formula & symmetry & case & theory & magnetization M [μ_B/atom] & expt. \\
\hline
MnRhHg2 & Fm-3m & at 3 GPa & r²SCAN & 1.05 & - \\
CdI2-type Br$_2$Fe & - & +0.5% uniaxial strain along [11-20] & rev-vdW-DF2 & 1.33 & unstrained Br2Fe (P-3m1): saturation moment per atom = 1.416 μB (in a saturating field, 4.2 K, magnetization above the metamagnetic transition at 3.15 T) \\
Heusler MnNi2Sn & Fm-3m & - & GGA-PBEsol & 0.99 & saturation moment per atom = 0.97 μB (low-temperature magnetization) \\
L12 FeNi$_3$ & Pm$\bar{3}$m & - & DFT-LDA & 1.15 & saturation moment per atom = 1.2 μB (Cu3Au type, ordered, approximate) \\
MoTe$_4$V & P$\bar{6}$m2 & - & vdW-DF-cx & 0.15 & - \\
VSSe & P-6m2 & spins ferromagnetic & DFT-LDA & 0.08 & - \\
Fe$_2$Ni$_9$Pt & P4/mmm & +4.5% biaxial strain in the (100) plane, other dimensions held & GGA-PBEsol & 0.96 & - \\
CoFe$_2$Pt & Pmm2 & +0.8% biaxial strain in the (001) plane & GGA-PBE & 1.97 & - \\